{"compound": "MgCN2", "space_group": "Pnma", "system": "at 1.5 GPa", "method": "GGA-PBEsol", "computed direct gap Eg,dir [eV]": 4.279}
{"compound": "Ti6O", "space_group": "P-31m", "method": "SevenNet-l3i5 (machine-learned potential)", "formation energy from the elements [eV per atom]": -0.85}
{"compound": "Cs2LiAlCl6", "space_group": "Fm-3m", "system": "at 1.5 GPa", "method": "r²SCAN", "a-axis lattice constant [Å]": 9.924, "density [g/cc]": 3.482, "mean nearest-neighbour distance [Å]": 2.604, "shortest bond length from Li to its first coordination sphere [Å]": 2.620, "first-shell Li bond distance (max.) [Å]": 2.620, "volumetric strain [%]": -5.046}
{"compound": "Hf2WPd", "space_group": "P4/mmm", "system": "+4.5% uniaxial strain along [110]", "method": "GGA-PBEsol", "volume [A^3/atom]": 18.1}
{"compound": "Ru2GeSn", "space_group": "P4/mmm", "method": "r2SCAN+rVV10", "volume [A^3/atom]": 14.9}
{"compound": "CoGa2Se4", "space_group": "I-42m", "system": "-1.5% biaxial strain in the (001) plane", "method": "r2SCAN+rVV10", "computed band-gap energy [eV]": 1.20}
{"compound": "Ti2O", "space_group": "P42/mnm", "method": "optB88-vdW+U", "computed band-gap energy [eV]": 0.00}
{"compound": "RbScS2", "space_group": "R-3m", "measured": "volume = 23.98 Å³/atom (293 K, diffraction)", "method": "LDA", "volume [A^3/atom]": 22.7}
{"compound": "LiCd2AlSe4", "space_group": "I-4", "system": "at 2 GPa", "method": "LDA", "volume [A^3/atom]": 23.6}
{"compound": "InAl3AsPSb2", "space_group": "Cm", "method": "r²SCAN", "CBM effective mass [m_e]": 0.25}
{"compound": "Pb2Sn3HgS6", "space_group": "Cm", "method": "GGA-PBEsol", "bulk modulus B0 [GPa]": 40}
{"compound": "RhCuTe4", "space_group": "P2/m", "system": "+1.6% uniaxial strain along [100], other dimensions held", "method": "GGA-PBEsol", "softest optical mode frequency at q = 0 (negative if unstable) [cm⁻¹]": 64.97}
{"compound": "Ta3ZrW2", "space_group": "P4/mmm", "system": "+1% uniaxial strain along [001]", "method": "GGA-PBEsol", "N(E) within ~0.2 eV of EF [states/eV per atom]": 0.961, "elastic strain energy [meV atom⁻¹]": 1.002, "tension-positive uniaxial stress [GPa]": 2.032}
{"compound": "TiAlTa2C4", "space_group": "P2/m", "method": "rev-vdW-DF2", "computed band-gap energy [eV]": 0.00}
{"compound": "ordered InTe0.25Se0.5S0.25", "space_group": "Pm", "method": "rVV10", "softest optical mode frequency at q = 0 (negative if unstable) [cm⁻¹]": 36.12}
{"compound": "Al3AsSb2", "space_group": "I-4m2", "system": "-3% uniaxial strain along [001]", "method": "HSE06", "computed band-gap energy [eV]": 1.51}
{"compound": "Sc2HfN2", "space_group": "Immm", "method": "mBEEF", "volume [A^3/atom]": 13.9}
{"compound": "MoZn3Ga3", "space_group": "R-3m", "method": "GGA-PBEsol", "elastic stiffness coefficient c33 [GPa]": 207.7, "elastic stiffness coefficient c44 [GPa]": 57.28, "Poisson's ratio νH in the Hill approximation": 0.258, "longitudinal sound velocity vl (polycrystalline) [km s⁻¹]": 5.229, "transverse wave speed cT in a polycrystalline solid [km s⁻¹]": 2.984, "θD from elastic constants [K]": 393.9}
{"compound": "WRuAl2", "space_group": "I4/mmm", "system": "on the lattice of WRuNi2", "method": "r²SCAN", "N(E) within ~0.2 eV of EF [states/eV per atom]": 0.546, "average vF [10⁵ m/s]": 6.637, "direction-averaged ωp [eV]": 7.536, "intraband plasma energy for polarisation parallel to the basal plane [eV]": 7.768, "ħω_p,c [eV]": 7.049, "direction-averaged ρλ [10⁻¹⁶ Ω m²]": 6.366}
{"compound": "BaRu2S4O2", "space_group": "C2", "method": "SCAN+rVV10", "volume [A^3/atom]": 20.0}
{"compound": "CaAu2Al", "space_group": "P63/mmc", "method": "BLYP", "formation energy from the elements [eV per atom]": -0.82}
{"compound": "SrMgZn5", "space_group": "I-4m2", "method": "GGA-PBEsol", "softest optical mode frequency at q = 0 (negative if unstable) [cm⁻¹]": 64.06, "basal-plane ρe-ph at room temperature [μΩ-cm]": 19.80, "phonon-limited resistivity along the c axis at room temperature [μΩ-cm]": 16.75, "electron-phonon coupling constant λ": 0.446, "electron MFP at room temperature [nm]": 8.969}
{"compound": "WH", "space_group": "P63/mmc", "system": "-3% biaxial strain in the (0001) plane", "method": "r²SCAN", "remark": "without LO-TO splitting", "highest Γ-point phonon frequency [cm⁻¹]": 1103}
{"compound": "NbPtAl2", "space_group": "P4/mmm", "system": "-1.5% uniaxial strain along [001]", "method": "SevenNet-l3i5 (machine-learned potential)", "softest optical mode frequency at q = 0 (negative if unstable) [cm⁻¹]": 98.45}